Simulation summary

At the HSE06 level, Ga4P3As in P3m1 (+1% biaxial strain in the (11-20) plane) shows a computed band gap of 1.8 eV. Measurements on GaP0.75As0.25 (alloy, F-43m) find a band gap of 2.12 eV (300 K, indirect, single-crystal epitaxial film, optical measurement).
According to rigid-ion Morse (force field), CaZrO3 in #161 (remark: without LO-TO splitting) has a highest zone-center phonon of 906 cm⁻¹.
At the WC level, LaCo2Ga5 in #71 (remark: doubtful: it includes the strain energy of another functional's geometry) shows a formation energy of -0.5 eV per atom.
According to PBEsol, Cs3AuBr2 in Immm has a volume of 46 Å³ per atom.
At the HSEsol level, RePd8 in #139 shows a volume of 14 Å³ per atom.
At the r²SCAN+D3(BJ) level, Br3F in #36 (remark: without LO-TO splitting) shows a highest zone-center phonon of 452 cm⁻¹.
At the SevenNet-0 (machine-learned potential) level, layered hexagonal MgMoN2 (ε_biax = -4.5% in the (10-10) plane) shows an energy relative to the unstrained cell of 63.35 meV/atom and a mean in-plane stress, positive in tension of -23.83 GPa.
At the r²SCAN level, ScBiO3 in #9 shows a static dielectric constant of 36.
At the HSE06 level, ScZrRhCu in F-43m shows a formation energy of -0.6 eV per atom.
According to SCAN, TaNb2Cr2Mo in #65 has a density of states within about 0.2 eV of the Fermi level of 0.759 states/eV per atom.
At the r²SCAN level, MoPd4 in #166 shows a lattice constant a of 2.764 Å, a lattice constant c of 33.96 Å, a density of 11.57 g/cm³, a mean distance to the nearest neighbour of 2.740 Å, a shortest distance from Mo to its first shell of neighbours of 2.724 Å and a longest distance from Mo to its first shell of neighbours of 2.764 Å.
At the optB86b-vdW level, Lu4Cu4O4SSe3 in #99 (remark: doubtful: it includes the strain energy of another functional's geometry) shows a formation energy of -2.0 eV per atom.
At the PBEsol level, Bi2O2S in #164 shows a computed smallest direct gap of 1.985 eV.
At the PBEsol level, Sc3CoAl3Ge2 in #189 (ε_biax = +0.5% in the (10-10) plane) shows a lowest optical phonon at the zone centre (negative if imaginary) of 166.8 cm⁻¹.
According to HSE06, Rb2AuLiSe2 in #12 has a computed band gap of 2.7 eV.
According to HSEsol, Ba2ScO3F in #129 (-2.4% [001] uniaxial strain) has a volume of 16 Å³ per atom.
At the rVV10 level, BiSbSe2Te in Cm shows a formation energy of -0.3 eV per atom.
According to PET-OMAD-S (machine-learned potential), MgSnS3 in Pnma has a volume of 20 Å³ per atom.
At the HSE06 level, Li2SrPbAs2 in #164 shows a formation energy of -0.8 eV per atom.
According to HSE06, YbNi4Cd in #216 ((111)-plane biaxial strain: -3%, cell clamped out of plane) has a density of states within about 0.2 eV of the Fermi level of 0.524 states/eV per atom, an energy relative to the unstrained cell of 25.05 meV/atom and a mean in-plane stress, positive in tension of -10.32 GPa.
At the PET-OMat-S (machine-learned potential) level, monoclinic wolframite-type CuWO4 in P2/c (+1% biaxial strain in the (010) plane) (remark: not the ground state) shows a lowest optical phonon at the zone centre (negative if imaginary) of 86.91 cm⁻¹.
At the PBEsol level, Na3LuF6 in #146 shows an elastic constant C33 of 55.25 GPa, an elastic constant C44 of 20.25 GPa, a Poisson's ratio (Hill average) of 0.298, a longitudinal speed of sound in a polycrystal of 4.014 km/s, a transverse speed of sound in a polycrystal of 2.151 km/s and an elastic Debye temperature of 294.1 K.
At the r²SCAN level, HfRuIrAl in #216 (-1% [111] uniaxial strain) (remark: without LO-TO splitting) shows a highest zone-center phonon of 298 cm⁻¹.
At the MS0 level, KGeO6I in #149 shows a volume of 15 Å³ per atom.
According to MACE-MPA-0 (machine-learned potential), YSc3O8 in #8 (remark: without LO-TO splitting) has a highest zone-center phonon of 865 cm⁻¹.
According to r²SCAN, Sr2Ca2Mg2Sb3As in Cm has an electron effective mass of 0.31 electron masses.
According to vdW-DF2, Cu2SnBr6 in R-3 (at 2 GPa) has a volume of 28 Å³ per atom.
At the PBEsol level, CsKAg2O4 in C2 (-2% biaxial strain in the (001) plane) (remark: without LO-TO splitting) shows a highest zone-center phonon of 589 cm⁻¹.
At the PET-MAD-S 1.6 (machine-learned potential) level, BaZn2InSn in I-4m2 shows a volume of 25 Å³ per atom.
According to r²SCAN, SrCO3 in #160 has a volume of 13 Å³ per atom. In experiments on SrCO3 (Pnma), the volume is 12.76 Å³/atom (diffraction).
According to LDA, ordered BeSnP1.5As0.5 in #5 (ε_biax = -1.2% in the (001) plane) has a computed band gap of 0.7 eV.
At the MS-B86bl level, Sc3As2S in #71 shows a volume of 20 Å³ per atom.